{"formula": "Tl₂MgF₈", "sg": "C2/m", "xc": "r²SCAN", "hull distance [meV/atom]": 16, "E_coh per atom [eV atom⁻¹]": 3.66, "ρ [g/cm^3]": 6.77, "formation energy E_f calculated with spin–orbit coupling (SOC) [eV atom⁻¹]": -2.463}
{"formula": "Ir (iridium)", "sg": "P4₂/mnm", "xc": "r²SCAN", "Drude plasma energy ħΩ_p [eV]": 6.42, "RMS Fermi velocity [×10⁵ m/s]": 4.24, "ρ·λ [×10⁻¹⁶ Ω m²]": 5.97, "plasma frequency along the direction where it is lowest [eV]": 5.92, "max. plasma freq. [eV]": 7.33, "ρλ product along the best axis [×10⁻¹⁶ Ω m²]": 4.77, "lab value": "Ir (Fm-3m): product of resistivity and mean free path 3.8 10⁻¹⁶ Ω m² (film, 295 K, by Fuchs' model, Fuchs-Sondheimer fit of resistivity against thickness)"}
{"formula": "SrTe₃O₈", "sg": "P4₂/m", "xc": "r²SCAN with spin–orbit coupling", "VB spin splitting [meV]": 0.00, "valence-band linear Rashba/Dresselhaus spin-splitting coefficient [eV Å]": 0.00, "magnitude of the conduction-band spin splitting [meV]": 0.00, "SOC-induced spin-splitting parameter α (conduction band) [eV Å]": 0.00}
{"formula": "LaMgReO₆", "sg": "P312", "xc": "r²SCAN", "electron DOS effective mass [m_e]": 1.3, "conduction-band effective DOS at 300 K [cm^-3]": 3.7e+19, "gap to the next-higher conduction band [eV]": 0.37, "effective hole mass [m_e]": 4.6, "effective hole mass for density of states calculations [m_e]": 11, "VB effective density of states at 300 K [cm^-3]": 9.6e+20}
{"formula": "NbV5Ru6", "sg": "Cmmm", "xc": "r²SCAN", "average Nb Bader charge [e]": 1.18, "average V Bader charge [e]": 1.11, "average Ru Bader charge [e]": -1.12}
{"formula": "La₁₁Mg₉Ag₄", "sg": "Cmmm", "xc": "r²SCAN", "minimum La–Ag interatomic distance [Å]": 3.16, "smallest magnesium–magnesium separation d_min [Å]": 3.18, "minimum Mg–Ag interatomic distance [Å]": 3.23, "minimum La–Mg interatomic distance [Å]": 3.42}
{"formula": "LiBa2NpS6", "sg": "C2/m", "xc": "r²SCAN+rVV10", "minimum Li–S interatomic distance [Å]": 2.47, "minimum Np–S interatomic distance [Å]": 2.50, "minimum Ba–S interatomic distance [Å]": 3.29}
{"formula": "Zr6GeSb2", "sg": "P-62m", "xc": "r²SCAN", "E_form [eV atom⁻¹]": -0.80}
{"formula": "CoAl3O6", "sg": "R3", "xc": "r²SCAN+U", "modulus of rigidity (G) [GPa]": 165, "E [GPa]": 408, "transverse contraction ratio": 0.24, "ρ [g/cm^3]": 4.60, "K [GPa]": 259, "A^U": 0.06}
{"formula": "Ti3Ni2Pd3", "sg": "Immm", "xc": "r²SCAN", "average volume of titanium atoms by Bader partitioning [Å³]": 10.1, "average volume of nickel atoms by Bader partitioning [Å³]": 13.0, "average volume of palladium atoms by Bader partitioning [Å³]": 18.8}
{"formula": "NaLiInF₅", "sg": "C2/c", "xc": "r²SCAN", "main component Vzz of the EFG tensor at Na [×10²¹ V/m²]": 1.61, "(Vxx − Vyy)/Vzz at the Na site": 0.40, "magnitude of CQ(Na) [MHz]": 4.05, "max. NQR freq. (Na) [MHz]": 2.08, "main component Vzz of the EFG tensor at Li [×10²¹ V/m²]": 0.052, "(Vxx − Vyy)/Vzz at the Li site": 0.64}
{"formula": "monoclinic Li₂Fe(SO₄)₂", "xc": "r²SCAN+U", "elastic stiffness constant C46 [GPa]": 0.2}
{"formula": "C₈H₂₀N₂O₁₀", "sg": "P2₁/c", "xc": "HSE", "calculated energy gap [eV]": 5.58}
{"formula": "Cu2ScTe3", "sg": "C2/m", "xc": "r²SCAN+rVV10", "remark": "metallic, and in good metals electrons carry most of the heat", "Pugh ratio (K/G)": 2.14, "longitudinal speed of sound [km/s]": 3.39, "shear sound velocity [km/s]": 1.82, "Debye sound velocity vD [km/s]": 2.03, "Debye temperature θD [K]": 208, "minimum phonon thermal conductivity [W/(m·K)]": 0.46}
{"formula": "Cu₇AgAu₄", "sg": "C2/m", "xc": "r²SCAN", "Drude plasma energy ħΩ_p [eV]": 6.35, "RMS Fermi velocity [×10⁵ m/s]": 9.33, "ρ·λ [×10⁻¹⁶ Ω m²]": 11.9, "plasma frequency along the direction where it is lowest [eV]": 5.90, "max. plasma freq. [eV]": 6.72, "ρλ product along the best axis [×10⁻¹⁶ Ω m²]": 10.7}
{"formula": "CeUH₂Br₄", "sg": "P6̄m2", "xc": "r²SCAN+rVV10", "average volume of cerium atoms by Bader partitioning [Å³]": 19.1, "average volume of uranium atoms by Bader partitioning [Å³]": 20.6, "average volume of hydrogen atoms by Bader partitioning [Å³]": 7.8, "average volume of bromine atoms by Bader partitioning [Å³]": 34.7}